SrAs (P-62m) was studied in r²SCAN+rVV10, where its average volume per atom equals 30.5 Å³/atom.

Within r2SCAN, cubic Fe13Zn3 (Pm-3m) is found to have an average volume per atom of 11.9 Å³/atom.

Within r2SCAN, hexagonal Sc2SiTe (P63/mmc) is found to have an average volume per atom of 23.2 Å³/atom.

Within r²SCAN+rVV10, trigonal MgSSeZn (P3m1) is found to have an average volume per atom of 22.6 Å³/atom.

Within r²SCANh, tetragonal N2TeTh2 (I4/mmm) is found to have an average volume per atom of 22.1 Å³/atom. Experiment gives it a volume of 21.81 Å³/atom (diffraction).

Within optB86b-vdW, monoclinic AgCNO (P21/m) is found to have an average volume per atom of 15.0 Å³/atom. In experiments on it, the volume is 14.89 Å³/atom (diffraction).

orthorhombic B2CoReW (Imm2) was studied in r2SCAN, where its average volume per atom equals 10.0 Å³/atom.

Within r2SCAN, tetragonal CuGaZr4 (P4/mcc) is found to have an average volume per atom of 19.8 Å³/atom.

Within r2SCAN, orthorhombic Al3Pd2Y5 (Cmcm) is found to have an average volume per atom of 24.2 Å³/atom.

Within r2SCAN, orthorhombic Al4NiSr (Cmcm) is found to have an average volume per atom of 18.6 Å³/atom.

Within r2SCAN, rhombohedral LiO3V (R3c) is found to have an average volume per atom of 9.4 Å³/atom.

Within r²SCAN+rVV10, Sb4As2Se3 (P-3m1) is found to have an average volume per atom of 27.0 Å³/atom.

Within r²SCAN+U, orthorhombic CuMnNiO4 (Imma) is found to have an average volume per atom of 10.1 Å³/atom.

Within r²SCAN+U, monoclinic CaCuO7V2 (P2/c) is found to have an average volume per atom of 13.8 Å³/atom. Experiment gives CaCuO7V2 (P2/c) a volume of 13.67 Å³/atom (diffraction).

orthorhombic Rh2Ta (Pnma) was studied in r2SCAN, where its average volume per atom equals 15.1 Å³/atom.

Within PBE0, tetragonal Ba3Mo2O7 (I4/mmm) is found to have an average volume per atom of 14.8 Å³/atom.

Ti3Se2S4 (P3m1) was studied in r²SCAN+D4, where its average volume per atom equals 20.4 Å³/atom.

Within r2SCAN, orthorhombic K2O7Zn6 (Pnnm) is found to have an average volume per atom of 13.0 Å³/atom. When K2O7Zn6 (P42nm) is measured, the volume is 13.20 Å³/atom (diffraction).

Within r²SCAN+U, monoclinic CuMnO6Sr3 (C2/c) is found to have an average volume per atom of 13.2 Å³/atom.

Ta3Zn (Fm-3m) was studied in r2SCAN, where its average volume per atom equals 17.1 Å³/atom.

Within r2SCAN, TbCo4Ga (Cmmm) is found to have an average volume per atom of 14.5 Å³/atom.

orthorhombic BMoTi (Cmcm) was studied in r2SCAN, where its average volume per atom equals 12.2 Å³/atom.

Within r2SCAN, monoclinic La2PSi (C2/m) is found to have an average volume per atom of 29.2 Å³/atom.

orthorhombic Al3Zr2 (Fdd2) was studied in r2SCAN, where its average volume per atom equals 18.6 Å³/atom.

Within r²SCAN+rVV10, CdIn4Sb4S (I-4) is found to have an average volume per atom of 32.7 Å³/atom.

Within r2SCAN, orthorhombic GaMn2Pt5 (Cmmm) is found to have an average volume per atom of 14.9 Å³/atom.

Within PBEsol, cubic Cu4HgNd (F-43m) is found to have an average volume per atom of 15.6 Å³/atom.

Within HSE06+D3, hexagonal H3O3Sm is found to have an average volume per atom of 8.9 Å³/atom.

Within r²SCAN+U, orthorhombic CuO3Sr2 (Immm) is found to have an average volume per atom of 14.5 Å³/atom. When it is measured, the volume is 14.54 Å³/atom (diffraction).

Within HSE06, Hf2InN (P63/mmc) is found to have an average volume per atom of 16.8 Å³/atom.

Within r2SCAN, L12 Rh3Ta is found to have an average volume per atom of 14.4 Å³/atom. In experiments on it, the volume is 14.38 Å³/atom (diffraction).

tetragonal AgAlCd2Te4 (I-4) was studied in r²SCAN+rVV10, where its average volume per atom equals 32.4 Å³/atom.